1. Ca6VO8 in Fm-3m, no. 225: HSE calculated E_g 3.0 eV
2. CaMg2F6 in C2/m, no. 12: an optimally tuned hybrid calculated E_g 13.0 eV
3. CaGe4O9 in P321, no. 150: HSE calculated E_g 5.1 eV
4. 4H-CdTe in P6_3mc, no. 186: DD-r²SCANH with spin-orbit coupling calculated E_g 1.6 eV [experimental value: CdTe (F-43m): band gap = 1.44 eV]
5. double perovskite Ba2ScNbO6: HSE calculated E_g 4.2 eV
6. BiMoO4 in Pnna, no. 52: HSE calculated E_g 0.2 eV
7. MgAg6Sn in P4/mmm, no. 123: r²SCAN+rVV10 calculated E_g 0.0 eV
8. TlAlSiO4 in Pnma, no. 62: HSE calculated E_g 4.8 eV
9. In2AlP3 in Imm2, no. 44: HSE calculated E_g 2.1 eV
10. In2BiP in I-42d, no. 122: HSE06+D3 calculated E_g 0.0 eV
11. Mn2Sc2O7 in Fd-3m, no. 227: HSE calculated E_g 3.0 eV
12. Ti2SnO6 in P-31m: HSE calculated E_g 3.5 eV
13. In2Ga3As3S3 in Pmm2, no. 25: DD-RSH-CAM with spin-orbit coupling calculated E_g 1.9 eV
14. Zn4Ta2O9 in P-3c1, no. 165: HSE calculated E_g 4.8 eV
15. Ba2Ti6O11N2 in Cm: r²SCANh calculated E_g 3.0 eV
16. Li4ZnTeO6 in C2, no. 5: DD-RSH-CAM with spin-orbit coupling calculated E_g 6.9 eV
17. LiYMo2O8 in I-4, no. 82: r²SCAN calculated E_g 3.6 eV
18. SrIrO4 in C2/c, no. 15: HSE calculated E_g 1.9 eV
19. alpha-Bi2Ti4O11: r²SCANh calculated E_g 3.4 eV [experimental value: optical gap = 3.24 eV (monoclinic, powder, UV-Vis diffuse reflectance)]
20. RbCu2TaSe4 in Ama2, no. 40: DD-RSH-CAM with spin-orbit coupling calculated E_g 3.2 eV
21. BiSb3Te6 in R3m, no. 160: HSE calculated E_g 0.5 eV [experimental value: BiSb3Te6 (alloy, R-3m): band gap = 0.17 eV (FTIR absorption edge)]
22. CuPO4 in C2/c, no. 15: DD-r²SCANH with spin-orbit coupling calculated E_g 2.6 eV
23. PbIn2O5 in Cmcm, no. 63: HSE calculated E_g 1.6 eV
24. PbS in Pnma, no. 62: HSE06 with spin-orbit coupling calculated E_g 1.3 eV [experimental value: PbS (NaCl type, Fm-3m): band gap = 0.42 eV]
25. TaNb2In in Cmmm: r²SCAN calculated E_g 0.0 eV
26. InSi3C3N in Pm, no. 6: HSE calculated E_g 3.2 eV
27. Ca3SnTe4 in R-3m, no. 166: HSE calculated E_g 1.9 eV
28. BiAs2S4 in P1, no. 1: HSE calculated E_g 1.8 eV
29. BaZnOS in Cmcm, no. 63: HSE calculated E_g 3.4 eV [experimental value: band gap = 3.9 eV (powder, diffuse reflectance)]
30. KCu3As2 in C2/m, no. 12: r²SCAN+rVV10 calculated E_g 0.0 eV
31. delafossite CuGaO2 in R-3m: DD-RSH-CAM with spin-orbit coupling calculated E_g 3.1 eV [experimental value: band gap = 2.55 eV (powder, optical absorption)]
32. Bi2Ge2Se5 in P-3m1, no. 164: HSE calculated E_g 0.8 eV